DFT results

Pb2CdSn3Se6 [C2/m] by DFT (PBEsol) → bulk modulus B_0 53 GPa
Ta7Ir [I4/mmm] by r2SCAN meta-GGA → DOS within ~0.2 eV of E_F 0.677 states/eV per atom
antiperovskite Mg3NSb, at 6 GPa by PBEsol0 → calculated band gap 2.20 eV [measured: Mg3NSb (Pm-3m): smallest direct gap = 1.3 eV (film, 295 K, optical absorption onset)]
SnGe2Br6 [C2/m] by EV93 → effective mass of electrons 0.47 m0
Mg6IrRh2Cu3 [C2/m], at 3 GPa by DFT (PBEsol) (remark: without LO-TO splitting) → highest-frequency Γ mode without LO–TO splitting 352 cm⁻¹
Ca3W2As6 [I4/mmm] by LAK → DOS within ~0.4 eV of E_F 0.530 states/eV per atom
InGa3N2As2 [R3m] by PET-MAD-S 1.6 (machine-learned potential) → bulk modulus B_0 88 GPa
AgGa4AlS8 [P-42m] by r2SCAN meta-GGA (remark: without LO-TO splitting) → highest-frequency Γ mode without LO–TO splitting 441 cm⁻¹
PH2F3 [Cmcm], at 2 GPa by rVV10 → lowest optical phonon frequency at Γ (imaginary shown as negative) -42.72 cm⁻¹
TiZr2Se3S3 [P1], on the lattice of HfZr2Se3S3 by r2SCAN+D3(BJ) → mean nearest-neighbour distance 2.527 angstrom, average Ti-site bond length (6 nearest neighbors) 2.528 angstrom
RuIrGa2 [P4/mmm] by HSE06 hybrid DFT (remark: doubtful: it includes the strain energy of another functional's geometry) → ΔH_f -0.60 eV/atom
MgSiF6 [Fm-3m] by RPA@r2SCAN → ΔH_f -3.56 eV/atom
Ti3N2 [R-3c] by r2SCAN+D3(BJ) → average volume per atom 11.0 A^3/atom
CuAg [Pmmn] by r2SCAN+SOC → lowest optical phonon frequency at Γ (imaginary shown as negative) 70.48 cm⁻¹
HfZr5Al3N3 [Cm], on the lattice of HfZr5Ga3N3 by DFT (PBEsol) (remark: without LO-TO splitting) → highest-frequency Γ mode without LO–TO splitting 549 cm⁻¹
BeZn2CdTe4 [P-42m] by SCAN → average volume per atom 28.0 A^3/atom
CdZn2HgSeTe3 [Cm], +2% biaxial strain in the (001) plane by HSE06 hybrid DFT (remark: without LO-TO splitting) → highest-frequency Γ mode without LO–TO splitting 174 cm⁻¹
ScInS2 [R3m] by DFT (PBEsol) → ΔH_f -1.35 eV/atom
MgCd2SeTe2 [P3m1] by DFT-LDA → hole effective mass (harmonic mean over directions) 0.194 m0, Hill shear modulus 14.95 GPa, E_VRH 40.46 GPa, second-order elastic constant C11 71.82 GPa, second-order elastic constant C12 36.97 GPa
MgRh2CuB [P4/mmm], on the lattice of MgRh2PtB by HSE06 hybrid DFT → DOS within ~0.2 eV of E_F 0.091 states/eV per atom
NbSe [P6_3/mmc] by r2SCAN+SOC → ΔH_f -0.63 eV/atom
MgMn2Se2Te [Imm2], on the lattice of MgZn2Se2Te by TM → net magnetic moment μ 1.67 μB/atom
TiAuAl [F-43m] by r2SCAN meta-GGA → average volume per atom 18.6 A^3/atom
Fe7CoN2 [I4/mmm] by r2SCAN meta-GGA (remark: doubtful: two programs disagree under PBEsol) → average volume per atom 10.8 A^3/atom
ScZr2Al6 [P6/mmm], on the lattice of ScZr2Ga6 by HSE06 hybrid DFT → calculated band gap 0.00 eV
Co2Zn2Si [P-3m1], on the lattice of Co2Al2Si by DFT (PBEsol) → ab-plane electron-phonon resistivity at 300 K 11.42 μΩ-cm, phonon-limited resistivity along the c axis at 300 K 26.41 μΩ-cm, electron-phonon coupling constant λ 0.209, electron mean free path (EMFP) at 300 K 9.279 nm
AgAuSn [F-43m] by HSE06 hybrid DFT → bulk modulus B_0 78 GPa
TiOs2Si [Fm-3m] by HISS → lowest optical phonon frequency at Γ (imaginary shown as negative) 219.3 cm⁻¹
Al4SnSiS2 [I-4] by DD-RSH-CAM → calculated band gap 1.32 eV
CuAsSe [P-3m1] by r2SCAN+D3(BJ) → DOS within ~0.2 eV of E_F 0.277 states/eV per atom
Au2CdSnSeTe3 [Cm] by DFT (PBEsol) → bulk modulus B_0 49 GPa
LaScAu2O6 [P2/m] by DFT (PBEsol) (remark: without LO-TO splitting) → highest-frequency Γ mode without LO–TO splitting 725 cm⁻¹